Calculated properties

Crystal & Symmetry & Case & Method & Remark & ΔEf [eV atom⁻¹] & measured \\
\hline
PPb2S6Y & Fm-3m, no. 225 & - & GGA-PBEsol & - & -0.48 & - \\
CNa6Te & P-6m2, no. 187 & - & LAK & doubtful: it includes the strain energy of another functional's geometry & 0.16 & - \\
PdPt3Sn4Ti4 & P-43m, no. 215 & - & PET-MAD-S 1.6 (machine-learned potential) & - & -0.85 & - \\
Al4As2PSb & Pmm2, no. 25 & - & LDA & doubtful: it includes the strain energy of another functional's geometry & -0.40 & - \\
GeIr2Ni2Si3 & Pm, no. 6 & - & PET-OMat-S (machine-learned potential) & - & -0.51 & - \\
GePt4Si3 & R3m, no. 160 & - & LDA & - & -0.51 & - \\
FePt (iron platinum) & P-6m2, no. 187 & - & MACE-MPA-0 (machine-learned potential) & - & -0.13 & FePt (P4/mmm): formation enthalpy = -46 kJ/mol, or -0.2384 eV/atom (high-temperature direct synthesis calorimetry) \\
Ga6PAs5 & P3m1 & - & PET-OMat-S (machine-learned potential) & - & -0.34 & - \\
norsethite BaC2MgO6 & R-3m, no. 166 & input symmetry: R32, No. 155 & MACE-MPA-0 (machine-learned potential) & - & -2.33 & formation enthalpy = -2351 kJ/mol (powder, 298.15 K, temperature dependence of the solubility product) \\
Ba2MnMoSe6 & I4/m & - & LDA & not the ground state; doubtful: it includes the strain energy of another functional's geometry & -0.94 & - \\
In2PBr & P-6m2 & - & LDA & doubtful: it includes the strain energy of another functional's geometry & -0.15 & - \\
KFeTe2 & C2/c & - & MS2 & doubtful: it includes the strain energy of another functional's geometry & -0.47 & - \\
BiAlO3 & R3m & - & MACE-MPA-0+D3(BJ) (machine-learned potential) & - & -1.89 & - \\
LaTiTaO6 & P312 & - & r²SCAN & doubtful: it includes the strain energy of another functional's geometry & -3.50 & - \\
Ge2Sc2STe4 & Cm & - & PW91 & doubtful: it includes the strain energy of another functional's geometry & -0.76 & - \\
LiAu (lithium auride) & P2/m, no. 10 & - & PBE+D3 & doubtful: it includes the strain energy of another functional's geometry & -0.44 & - \\
ZrWC & P3m1 & - & PET-OMAD-S (machine-learned potential) & - & -0.41 & - \\
In2Se4Sn & I-4m2, no. 119 & - & GGA-PBE & - & -0.36 & - \\
TiNiGePb & Pmn21 & - & optB88-vdW & - & -0.18 & - \\
Ba2CeCrS6 & P4/mmm, no. 123 & - & r2SCAN+rVV10 & doubtful: it includes the strain energy of another functional's geometry & -1.73 & - \\
S2Se2TeZn5 & I-4m2, no. 119 & - & SCAN & doubtful: it includes the strain energy of another functional's geometry & -0.76 & - \\
Pt3Zn7 & Im-3m, no. 229 & - & r²SCAN & - & -0.30 & - \\
BiMnO3 & R3 & - & GGA-PBE & not the ground state & -1.42 & - \\
Ga2AsCl & P-6m2 & - & rev-vdW-DF2 & - & -0.26 & - \\
delta-AuSn & P6_3/mmc, no. 194 & - & GGA-PBEsol & - & -0.21 & formation enthalpy = -30.5 kJ/mol (hexagonal, 298 K) \\
2H-AlAuO2 & - & - & r²SCAN & doubtful: it includes the strain energy of another functional's geometry & -2.13 & - \\
AlLaN4Sc2 & I-4m2, no. 119 & - & GGA-PBE & - & -1.17 & - \\
AlP (aluminum phosphide) & P-6m2, no. 187 & - & MACE-MPA-0 (machine-learned potential) & - & -0.16 & AlP (F-43m): formation enthalpy = -39.8 kcal/mol, or -0.863 eV/atom (298 K) \\
CoPdRuSi6 & Imm2, no. 44 & - & GGA-PBE & - & -0.35 & - \\
GeHfO8Zr2 & Pmm2, no. 25 & - & SevenNet-0+D3(BJ) (machine-learned potential) & - & -2.91 & - \\
AlBNSb & Pmm2, no. 25 & - & GGA-PBE & - & 0.02 & - \\
AlGaInP3 & Cm, no. 8 & - & r2SCAN+D3(BJ) & doubtful: it includes the strain energy of another functional's geometry & -0.53 & - \\